{"compound": "ScNbPS2", "space_group": "R3m", "system": "sheet, 1 layer", "method": "GGA-PBE", "remark": "doubtful", "work function φ [eV]": 6.40}
{"compound": "Na2HgO2 (110)", "space_group": "I4/mmm, no. 139", "system": "4.9 Å film", "method": "vdW-DF-cx", "valence band maximum below the vacuum level [eV]": 4.45}
{"compound": "Na2LiN3O6", "space_group": "Cm, no. 8", "system": "neutral missing Na atom, 24-atom cell, from the pure elements", "method": "LDA", "remark": "doubtful: it includes the strain energy of another functional's geometry", "defect formation energy [eV]": 3.92}
{"compound": "ε-InSe", "system": "two-dimensional (2D) nanosheet, 1 layer", "method": "HSE06@PBE", "calculated electronic band gap [eV]": 2.38, "lab value": "InSe (P-6m2): optical gap 1.9 eV (film, 2 layers, 300 K, photoluminescence)"}
{"compound": "TaWMo", "space_group": "Cmmm, no. 65", "method": "rSCAN", "density of states N(E) averaged over approximately EF ± 0.4 eV [states/eV per atom]": 0.483}
{"compound": "chalcopyrite MgSiAs2", "system": "S substitutional on As, 1 in 16", "method": "rSCAN", "remark": "doubtful: it includes the strain energy of another functional's geometry", "substitution energy [eV]": 0.28}
{"compound": "Ca2Mg2OF6", "space_group": "Pmmn", "method": "SevenNet-0 (machine-learned potential)", "formation energy per atom [eV/atom]": -3.47}
{"compound": "RuS2 (001)", "space_group": "Pnnm, no. 58", "system": "19.8 Å film", "method": "PBE+rVV10L", "valence band maximum below the vacuum level [eV]": 4.96}
{"compound": "SrAgAs (11-20)", "space_group": "P6_3/mmc, no. 194", "system": "6.7 Å film", "method": "GGA-PBE", "calculated electronic band gap [eV]": 0.00}
{"compound": "Se", "space_group": "P3_121, no. 152", "system": "neutral vacancy, 27-atom cell, from the pure elements", "method": "SCAN", "remark": "doubtful: it includes the strain energy of another functional's geometry", "defect formation energy [eV]": 1.00}
{"compound": "ordered CdSe0.5S0.5 (100)", "space_group": "Pmn2_1, no. 31", "system": "6.4 Å film", "method": "GGA-PBE", "conduction band minimum below the vacuum level [eV]": 4.18}
{"compound": "V2HfSi", "space_group": "Fm-3m, no. 225", "system": "neutral antisite Hf on the vanadium sublattice, 32-atom cell", "method": "GGA-PBE", "remark": "doubtful: the average over energy may be far from the value at the Fermi level itself, and can even change the other way", "density of states N(E) averaged over approximately EF ± 0.4 eV [states/eV per atom]": 1.138}
{"compound": "In2MoO6 (001)", "space_group": "P4_2/mnm, no. 136", "system": "4.8 Å film", "method": "GGA-PBE", "conduction band minimum below the vacuum level [eV]": 4.21}
{"compound": "SrMnCoAs2", "space_group": "I-4m2, no. 119", "system": "Ni substitutional on Mn, 1 in 5", "method": "vdW-DF", "remark": "doubtful: it includes the strain energy of another functional's geometry", "substitution energy [eV]": -0.37}
{"compound": "Ge11Si", "space_group": "P1, no. 1", "system": "P substitutional on Ge (site 7 of 11), 1 in 22", "method": "GGA-PBE", "calculated HOMO-LUMO energy gap ΔEHL [eV]": 0.000}
{"compound": "YScB2O6", "space_group": "R-3, no. 148", "system": "neutral missing B atom, 40-atom cell", "method": "GGA-PBE", "mean outward NN displacement Δr around the defect [Å]": 0.031, "maximum host-atom displacement [Å]": 0.533}
{"compound": "ordered ZnSe0.5Te0.5", "space_group": "P2, no. 3", "method": "HSE06@PBE", "calculated maximum bandgap in the neighbourhood of the Fermi energy [eV]": 1.276, "calculated HOMO-LUMO energy gap ΔEHL [eV]": 1.276, "lab value": "ZnSe0.5Te0.5 (alloy, F-43m): band gap 2.3 eV"}
{"compound": "diamond (C)", "system": "neutral native C interstitial, 54-atom cell", "method": "GGA-PBEsol", "calculated maximum bandgap in the neighbourhood of the Fermi energy [eV]": 1.149, "calculated HOMO-LUMO energy gap ΔEHL [eV]": 0.155, "lab value": "undoped C (diamond, Fd-3m): band gap 5.5 eV"}
{"compound": "Si5C3Ge2", "space_group": "R3m, no. 160", "method": "LDA", "density of states N(E) averaged over approximately EF ± 0.4 eV [states/eV per atom]": 0.188}
{"compound": "ordered Mg0.5Zn0.5O", "space_group": "Cm, no. 8", "system": "Ni substitutional on Zn (site 1 of 4), 12.5% Ni", "method": "r²SCAN", "net spin magnetization integrated over the cell [Bohr magnetons]": 2.001, "maximum site-projected spin moment [Bohr magnetons]": 1.681}
{"compound": "ordered Mg0.25Zn0.75O", "space_group": "Cm, no. 8", "method": "GGA-PBEsol", "formation energy per atom [eV/atom]": -1.80}
{"compound": "fluorite-type PtSn2", "space_group": "Fm-3m", "system": "(111) surface, 15.1 Å film", "method": "GGA-PBEsol", "work function φ [eV]": 4.10}
{"compound": "2H-TaS2", "space_group": "P6_3/mmc, no. 194", "system": "Se substitutional on S, 1 in 16", "method": "PBE+D3(BJ)", "remark": "doubtful", "density of states N(E) averaged over approximately EF ± 0.4 eV [states/eV per atom]": 0.603}
{"compound": "AgCrSeTe", "space_group": "R3m", "system": "(11-20) surface, 7.5 Å film", "method": "LDA", "surface formation energy [J m⁻²]": 0.59}
{"compound": "cubic Laves phase SrPt2", "system": "Ba substitutional on Sr, 1 in 8", "method": "SCAN", "density of states N(E) averaged over approximately EF ± 0.4 eV [states/eV per atom]": 0.539}
{"compound": "MgCd2Zn3O6", "space_group": "C2, no. 5", "method": "PBE+D4", "remark": "doubtful: it includes the strain energy of another functional's geometry", "ΔH_mix relative to MgZnO2 (P-4m2) and CdZnO2 (P-4m2) [meV atom⁻¹]": 5.084}
{"compound": "half-Heusler NiMnSb", "space_group": "F-43m", "system": "(110) surface, 4.1 Å film", "method": "PET-OMat-S (machine-learned potential)", "surface formation energy [J m⁻²]": 1.18}
{"compound": "Ti2NiSn (100)", "space_group": "Ama2, no. 40", "system": "4.6 Å film", "method": "GGA-PBEsol", "remark": "doubtful: it includes the strain energy of another functional's geometry", "surface formation energy [J m⁻²]": 1.49}
{"compound": "FeCoO4", "system": "sheet", "method": "WC", "density of states N(E) averaged over approximately EF ± 0.4 eV [states/eV per atom]": 0.691, "spin polarisation near the Fermi level [%]": -55.47, "maximum site-projected spin moment [Bohr magnetons]": 1.839}
{"compound": "ordered Al0.75In0.25As0.25Sb0.75 (11-20)", "space_group": "R3m, no. 160", "system": "8.7 Å film", "method": "PBEsol+D3(BJ)", "remark": "doubtful: it includes the strain energy of another functional's geometry", "surface formation energy [J m⁻²]": 1.08}
{"compound": "TiTaAlC", "space_group": "P-3m1", "system": "Nb substituting for Ti, 12.5% Nb", "method": "GGA-PBEsol", "density of states N(E) averaged over approximately EF ± 0.4 eV [states/eV per atom]": 0.323}
{"compound": "ordered MgI0.75Br1.25", "space_group": "Cm, no. 8", "method": "r2SCAN+rVV10", "remark": "doubtful: it includes the strain energy of another functional's geometry", "formation energy per atom [eV/atom]": -1.74}